First-principles data

When Nb₄AlC₂As in P6̄m2 is calculated with MS2, the density of states within about 0.2 eV of the Fermi level is 0.368 states/eV per atom.

When Fe₃Cu in I4/mmm is calculated with r2SCAN meta-GGA, the density of states within about 0.2 eV of the Fermi level is 0.590 states/eV per atom, the mean Fermi velocity is 4.374 10⁵ m/s, the spin polarisation near the Fermi level is -54.76 % and the largest spin moment on one atom is 2.913 μB.

When LaAuGa₂ in R3̄m (+3% biaxial strain parallel to (0001)) is calculated with AM05, the density of states within about 0.2 eV of the Fermi level is 0.442 states/eV per atom, the mean Fermi velocity is 5.237 10⁵ m/s, the energy relative to the unstrained cell is 18.28 meV/atom and the mean in-plane stress, positive in tension is 4.434 GPa.

We ran HSE06 hybrid DFT on Heusler TaCo₂Al (-2.25% biaxial (001) strain at constant perpendicular cell length) and found that its density of states within about 0.2 eV of the Fermi level is 0.137 states/eV per atom, its spin polarisation near the Fermi level is 99.74 %, its largest spin moment on one atom is 1.328 μB, its energy relative to the unstrained cell is 20.33 meV/atom and its mean in-plane stress, positive in tension is -11.60 GPa. In the lab, unstrained TaCo2Al (Fm-3m) shows an ordered moment of 0.75 μB (for Co).

When MgTiN₂ in I4₁/amd is calculated with LDA (VWN), the density of states within about 0.2 eV of the Fermi level is 0.029 states/eV per atom.

We ran DFT-LDA on VWNbRu in F-43m and found that its density of states within about 0.2 eV of the Fermi level is 0.681 states/eV per atom, its shear modulus (Hill average) is 119.7 GPa, its Young's modulus (Hill average) is 313.5 GPa, its elastic constant C11 is 482.2 GPa, its elastic constant C12 is 171.1 GPa and its elastic constant C44 is 100.3 GPa.

We ran r2SCAN meta-GGA on CdY3N in Pmmm and found that its density of states within about 0.2 eV of the Fermi level is 0.625 states/eV per atom, its Drude plasma energy (mean over directions) is 2.897 eV and its resistivity times mean free path, ρλ (mean over directions) is 23.93 10⁻¹⁶ Ω m².

We ran optB86b-vdW on MoNi₅ in Cmmm and found that its density of states within about 0.2 eV of the Fermi level is 0.908 states/eV per atom.

When Na5Al2 in R-3m is calculated with HSE06 hybrid DFT, the density of states within about 0.2 eV of the Fermi level is 0.404 states/eV per atom, the shear modulus (Hill average) is 7.60 GPa, the Young's modulus (Hill average) is 19.82 GPa, the elastic constant C11 is 35.86 GPa, the elastic constant C12 is 8.43 GPa and the elastic constant C13 is 3.85 GPa.

We ran r2SCAN+rVV10 on TaNi₂ in Fd3̄m and found that its density of states within about 0.2 eV of the Fermi level is 1.383 states/eV per atom.

When Ru₃Si in P4/mmm is calculated with DFT-LDA, the density of states within about 0.2 eV of the Fermi level is 0.628 states/eV per atom and the mean Fermi velocity is 4.728 10⁵ m/s.

We ran optB88-vdW on Hf₅BN₄ in I4/m (P = 6 GPa) and found that its density of states within about 0.2 eV of the Fermi level is 0.251 states/eV per atom.

We ran rVV10 on Ge₂STe₃ in Cm (+1.6% biaxial (001) strain at constant perpendicular cell length) (remark: doubtful: a control may not isolate what it is meant to, or may not be quite as described) and found that its density of states within about 0.2 eV of the Fermi level is 0.389 states/eV per atom, its energy relative to the unstrained cell is 2.735 meV/atom and its mean in-plane stress, positive in tension is 0.816 GPa.

When AgInSn in P2/m is calculated with optB86b-vdW, the density of states within about 0.2 eV of the Fermi level is 0.366 states/eV per atom.

We ran DFT (PBEsol) on Ti4Pt3Cu in Pmmm and found that its density of states within about 0.2 eV of the Fermi level is 1.044 states/eV per atom, its shear modulus (Hill average) is 70.74 GPa, its Young's modulus (Hill average) is 189.3 GPa, its Poisson's ratio (Hill average) is 0.338, its longitudinal speed of sound in a polycrystal is 4.930 km/s and its transverse speed of sound in a polycrystal is 2.437 km/s.

When YPdP in P6₃/mmc (+3% biaxial strain parallel to (0001)) is calculated with r2SCAN+rVV10 (remark: doubtful: the average over energy may be far from the value at the Fermi level itself, and can even change the other way), the density of states within about 0.2 eV of the Fermi level is 0.294 states/eV per atom.

When Ti3InZn2 in P4/mmm is calculated with r2SCAN meta-GGA, the density of states within about 0.2 eV of the Fermi level is 1.007 states/eV per atom, the Drude plasma energy (mean over directions) is 3.775 eV, the Drude plasma energy (in the basal plane) is 4.032 eV, the Drude plasma energy (along c) is 3.198 eV, the resistivity times mean free path, ρλ (mean over directions) is 11.36 10⁻¹⁶ Ω m² and the resistivity times mean free path, ρλ (in the basal plane) is 9.265 10⁻¹⁶ Ω m².

We ran SOGGA on Zn₃Al in Imm2 (remark: doubtful: it relaxed to a cell whose proportions differ from the given one's by over 8%) and found that its density of states within about 0.2 eV of the Fermi level is 0.307 states/eV per atom and its mean Fermi velocity is 11.78 10⁵ m/s.

When Pd₅AlGe in P4/mmm (lattice fixed to that of Pd₅SnGe) is calculated with r2SCAN meta-GGA, the density of states within about 0.2 eV of the Fermi level is 0.295 states/eV per atom.

We ran r2SCAN meta-GGA on Ni6Ge2Si in P-62m (+2% biaxial strain in the (0001) plane, other dimensions held) and found that its density of states within about 0.2 eV of the Fermi level is 0.333 states/eV per atom.

When Sn₂Ge₃C in P3m1 (+1.2% biaxial strain parallel to (101̄0)) is calculated with HSE06 hybrid DFT, the density of states within about 0.2 eV of the Fermi level is 0.094 states/eV per atom, the energy relative to the unstrained cell is 3.358 meV/atom and the mean in-plane stress, positive in tension is 1.939 GPa.

We ran rVV10 on Si₂Te in Cmcm (P = 8 GPa) and found that its density of states within about 0.2 eV of the Fermi level is 0.269 states/eV per atom.

When ZnInF6 in R-3 (+5.4% shear strain between [0001] and [1-100]) is calculated with DFT-LDA, the density of states within about 0.2 eV of the Fermi level is 0.972 states/eV per atom.

When rock-salt ScS in Fm-3m (-1.5% uniaxial strain along [001]) is calculated with optB86b-vdW, the density of states within about 0.2 eV of the Fermi level is 0.520 states/eV per atom, the mean Fermi velocity is 7.315 10⁵ m/s, the energy relative to the unstrained cell is 3.644 meV/atom and the uniaxial stress, positive in tension is -4.366 GPa.

When Ti₂Ag in I4/mmm is calculated with r2SCAN meta-GGA, the density of states within about 0.2 eV of the Fermi level is 0.611 states/eV per atom, the mean Fermi velocity is 3.723 10⁵ m/s, the Drude plasma energy (mean over directions) is 3.980 eV, the Drude plasma energy (in the basal plane) is 3.695 eV, the Drude plasma energy (along c) is 4.497 eV and the resistivity times mean free path, ρλ (mean over directions) is 14.59 10⁻¹⁶ Ω m².

When Co₂AgAl₃ in P4/mmm is calculated with DFT (PBEsol), the density of states within about 0.2 eV of the Fermi level is 0.515 states/eV per atom, the shear modulus (Hill average) is 67.72 GPa, the Young's modulus (Hill average) is 176.7 GPa, the elastic constant C11 is 262.9 GPa, the elastic constant C12 is 90.86 GPa and the elastic constant C13 is 129.1 GPa.

When V₅Ru in Cmmm (-1.5% biaxial strain parallel to (100)) is calculated with HSE06 hybrid DFT, the density of states within about 0.2 eV of the Fermi level is 0.643 states/eV per atom, the energy relative to the unstrained cell is 5.766 meV/atom and the mean in-plane stress, positive in tension is -5.123 GPa.

We ran rVV10 on Ta₂Se in P4/nmm (+3% biaxial strain parallel to (001)) and found that its density of states within about 0.2 eV of the Fermi level is 0.589 states/eV per atom, its energy relative to the unstrained cell is 31.00 meV/atom and its mean in-plane stress, positive in tension is 8.399 GPa.

We ran r2SCAN+SOC on Ge2Si3C3 in P3m1 (+1.5% shear strain between [11-20] and [1-100]) and found that its density of states within about 0.2 eV of the Fermi level is 0.207 states/eV per atom, its energy relative to the unstrained cell is 1.029 meV/atom and its shear stress is 1.701 GPa.

We ran vdW-DF-cx+U on MgAgBi in P6₃mc and found that its density of states within about 0.2 eV of the Fermi level is 0.236 states/eV per atom.

When Ta2CoAl3 in R-3m (at 10 GPa) is calculated with BEEF-vdW, the density of states within about 0.2 eV of the Fermi level is 0.773 states/eV per atom.

We ran r2SCAN meta-GGA on NbRu₃Si₄ in R3 and found that its density of states within about 0.2 eV of the Fermi level is 0.509 states/eV per atom.